Calculated properties

## BaHfN2 in P4/nmm
PET-OMat-S (machine-learned potential) results
Tr(κ$_{L}$)/3 at 300 K: 3.942 W m-1 K-1
κ$_{ph}$(300 K) perpendicular to the c axis: 4.701 W m-1 K-1
lattice thermal conductivity parallel to c (300 K): 2.423 W m-1 K-1
average lattice thermal conductivity of the isotopically pure crystal at 300 K: 3.951 W m-1 K-1

## Al2B3N5 in R3m, -1.5% biaxial strain in the (0001) plane
PET-MAD-S 1.6 (machine-learned potential) results
Tr(κ$_{L}$)/3 at 300 K: 126.1 W m-1 K-1
κ$_{ph}$(300 K) perpendicular to the c axis: 157.0 W m-1 K-1
lattice thermal conductivity parallel to c (300 K): 64.23 W m-1 K-1
average lattice thermal conductivity of the isotopically pure crystal at 300 K: 133.1 W m-1 K-1

## Na$_{2}$BaS$_{2}$ in P$\bar{3}$m1
DFT (r2SCAN) results
Tr(κ$_{L}$)/3 at 300 K: 3.137 W m-1 K-1
κ$_{ph}$(300 K) perpendicular to the c axis: 3.437 W m-1 K-1
lattice thermal conductivity parallel to c (300 K): 2.537 W m-1 K-1
average lattice thermal conductivity of the isotopically pure crystal at 300 K: 3.144 W m-1 K-1

## CaCdF$_{4}$ in P4/mmm
DFT (r2SCAN) results
remark: doubtful: two programs disagree under PBEsol
Tr(κ$_{L}$)/3 at 300 K: 4.599 W m-1 K-1
κ$_{ph}$(300 K) perpendicular to the c axis: 4.772 W m-1 K-1
lattice thermal conductivity parallel to c (300 K): 4.253 W m-1 K-1
average lattice thermal conductivity of the isotopically pure crystal at 300 K: 4.614 W m-1 K-1

## Y$_{2}$NbVO$_{8}$ in I$\bar{4}$
PET-MAD-S 1.6 (machine-learned potential) results
Tr(κ$_{L}$)/3 at 300 K: 4.143 W m-1 K-1
κ$_{ph}$(300 K) perpendicular to the c axis: 4.856 W m-1 K-1
lattice thermal conductivity parallel to c (300 K): 2.717 W m-1 K-1
average lattice thermal conductivity of the isotopically pure crystal at 300 K: 4.144 W m-1 K-1

## ordered Mg$_{0.5}$Cd$_{0.5}$S$_{0.5}$Se$_{0.5}$ in Pmm2, external pressure of 0.5 GPa
PET-OMAD-S (machine-learned potential) results
Tr(κ$_{L}$)/3 at 300 K: 6.603 W m-1 K-1
average lattice thermal conductivity of the isotopically pure crystal at 300 K: 6.783 W m-1 K-1

## Pb$_{3}$CaTe$_{4}$ in Cmmm
PET-MAD-S 1.6 (machine-learned potential) results
remark: doubtful
Tr(κ$_{L}$)/3 at 300 K: 1.169 W m-1 K-1
average lattice thermal conductivity of the isotopically pure crystal at 300 K: 1.172 W m-1 K-1

## InAl$_{2}$P$_{2}$Sb in P3m1
DFT (r2SCAN) results
remark: doubtful
Tr(κ$_{L}$)/3 at 300 K: 13.34 W m-1 K-1
κ$_{ph}$(300 K) perpendicular to the c axis: 17.24 W m-1 K-1
lattice thermal conductivity parallel to c (300 K): 5.549 W m-1 K-1
average lattice thermal conductivity of the isotopically pure crystal at 300 K: 13.37 W m-1 K-1

## beta-Ge3N4 in P63/m
PET-MAD-S 1.6 (machine-learned potential) results
Tr(κ$_{L}$)/3 at 300 K: 55.28 W m-1 K-1
κ$_{ph}$(300 K) perpendicular to the c axis: 33.19 W m-1 K-1
lattice thermal conductivity parallel to c (300 K): 99.45 W m-1 K-1
average lattice thermal conductivity of the isotopically pure crystal at 300 K: 64.50 W m-1 K-1

## ordered Hf$_{0.5}$Zr$_{0.5}$O$_{2}$ in C2/m
PET-OMat-S (machine-learned potential) results
Tr(κ$_{L}$)/3 at 300 K: 10.51 W m-1 K-1
average lattice thermal conductivity of the isotopically pure crystal at 300 K: 10.56 W m-1 K-1

## zinc-blende CdS in F$\bar{4}$3m, +0.5% biaxial strain parallel to (110)
PET-OMat-S (machine-learned potential) results
Tr(κ$_{L}$)/3 at 300 K: 17.54 W m-1 K-1
average lattice thermal conductivity of the isotopically pure crystal at 300 K: 18.42 W m-1 K-1
measured: unstrained CdS (P63mc): thermal conductivity 20 W/(m K) (283 K, handbook value)

## BaSb$_{2}$O$_{6}$ in P$\bar{3}$1m
DFT (r2SCAN) results
Tr(κ$_{L}$)/3 at 300 K: 8.528 W m-1 K-1
κ$_{ph}$(300 K) perpendicular to the c axis: 10.71 W m-1 K-1
lattice thermal conductivity parallel to c (300 K): 4.159 W m-1 K-1
average lattice thermal conductivity of the isotopically pure crystal at 300 K: 8.590 W m-1 K-1

## CuGaSTe in I2$_{1}$2$_{1}$2$_{1}$
DFT (PBEsol) results
remark: doubtful
Tr(κ$_{L}$)/3 at 300 K: 6.890 W m-1 K-1
average lattice thermal conductivity of the isotopically pure crystal at 300 K: 7.019 W m-1 K-1

## BeCdO$_{2}$ in I$\bar{4}$2d, external pressure of 3 GPa
PET-MAD-S 1.6 (machine-learned potential) results
Tr(κ$_{L}$)/3 at 300 K: 8.282 W m-1 K-1
κ$_{ph}$(300 K) perpendicular to the c axis: 9.044 W m-1 K-1
lattice thermal conductivity parallel to c (300 K): 6.757 W m-1 K-1
average lattice thermal conductivity of the isotopically pure crystal at 300 K: 8.448 W m-1 K-1

## Ba2ZrSnO6 in Fm-3m
DFT (r2SCAN) results
remark: doubtful: two programs disagree under PBEsol
Tr(κ$_{L}$)/3 at 300 K: 8.452 W m-1 K-1
average lattice thermal conductivity of the isotopically pure crystal at 300 K: 8.559 W m-1 K-1

## zinc-blende BP in F$\bar{4}$3m
DFT (r2SCAN) results
Tr(κ$_{L}$)/3 at 300 K: 461.4 W m-1 K-1
average lattice thermal conductivity of the isotopically pure crystal at 300 K: 512.0 W m-1 K-1
measured: thermal conductivity 500 W/(m K) (cubic, 298 K)

## ordered Mg$_{0.5}$Zn$_{0.5}$O in P3m1, 1/1 SL
DFT (r2SCAN) results
Tr(κ$_{L}$)/3 at 300 K: 44.83 W m-1 K-1
κ$_{ph}$(300 K) perpendicular to the c axis: 49.72 W m-1 K-1
lattice thermal conductivity parallel to c (300 K): 35.03 W m-1 K-1
average lattice thermal conductivity of the isotopically pure crystal at 300 K: 48.94 W m-1 K-1

## ordered Mg$_{0.5}$Cd$_{0.25}$Zn$_{0.25}$O in P$\bar{4}$m2
DFT (r2SCAN) results
Tr(κ$_{L}$)/3 at 300 K: 23.01 W m-1 K-1
κ$_{ph}$(300 K) perpendicular to the c axis: 28.96 W m-1 K-1
lattice thermal conductivity parallel to c (300 K): 11.12 W m-1 K-1
average lattice thermal conductivity of the isotopically pure crystal at 300 K: 24.56 W m-1 K-1

## Sc$_{2}$PbSnO$_{6}$ in R$\bar{3}$
DFT (PBEsol) results
remark: doubtful
Tr(κ$_{L}$)/3 at 300 K: 3.150 W m-1 K-1
lattice thermal conductivity parallel to c (300 K): 2.399 W m-1 K-1
average lattice thermal conductivity of the isotopically pure crystal at 300 K: 3.155 W m-1 K-1

## ordered Mg$_{0.5}$Zn$_{0.5}$Te in P$\bar{4}$m2, uniaxially strained by -1.2% along [001]
PET-MAD-S 1.6 (machine-learned potential) results
Tr(κ$_{L}$)/3 at 300 K: 14.35 W m-1 K-1
κ$_{ph}$(300 K) perpendicular to the c axis: 15.21 W m-1 K-1
lattice thermal conductivity parallel to c (300 K): 12.64 W m-1 K-1
average lattice thermal conductivity of the isotopically pure crystal at 300 K: 14.98 W m-1 K-1

## Mg$_{5}$ZnO$_{6}$ in P$\bar{3}$m1, external pressure of 20 GPa
PET-MAD-S 1.6+D3(BJ) (machine-learned potential) results
Tr(κ$_{L}$)/3 at 300 K: 37.64 W m-1 K-1
κ$_{ph}$(300 K) perpendicular to the c axis: 43.92 W m-1 K-1
lattice thermal conductivity parallel to c (300 K): 25.10 W m-1 K-1
average lattice thermal conductivity of the isotopically pure crystal at 300 K: 42.54 W m-1 K-1

## ordered Cd$_{0.75}$Hg$_{0.25}$Se in P$\bar{4}$3m
DFT (r2SCAN) results
remark: doubtful
Tr(κ$_{L}$)/3 at 300 K: 1.981 W m-1 K-1
average lattice thermal conductivity of the isotopically pure crystal at 300 K: 1.997 W m-1 K-1

## ordered Ge$_{0.25}$Si$_{0.75}$ in P$\bar{4}$m2, external pressure of 1.5 GPa
DFT (PBEsol) results
remark: doubtful
Tr(κ$_{L}$)/3 at 300 K: 65.23 W m-1 K-1
κ$_{ph}$(300 K) perpendicular to the c axis: 70.59 W m-1 K-1
lattice thermal conductivity parallel to c (300 K): 54.50 W m-1 K-1
average lattice thermal conductivity of the isotopically pure crystal at 300 K: 72.23 W m-1 K-1
measured: Ge0.25Si0.75 (alloy, amorphous): thermal conductivity 0.76 W/(m K) (298 K, cross-plane, sputtered film), thermal conductivity 0.76 W/(m K) (298 K, sputtered film, out-of-plane)

## ZnS in P3m1
PET-OMAD-S (machine-learned potential) results
Tr(κ$_{L}$)/3 at 300 K: 31.57 W m-1 K-1
κ$_{ph}$(300 K) perpendicular to the c axis: 33.10 W m-1 K-1
lattice thermal conductivity parallel to c (300 K): 28.50 W m-1 K-1
average lattice thermal conductivity of the isotopically pure crystal at 300 K: 35.43 W m-1 K-1
measured: ZnS (phase not stated): thermal conductivity 27 W/(m K) (grade ZnS(m)); ZnS (sphalerite, F-43m): thermal conductivity 26.6 W/(m K); ZnS (wurtzite, P63mc): thermal conductivity 27 W/(m K) (in the basal plane)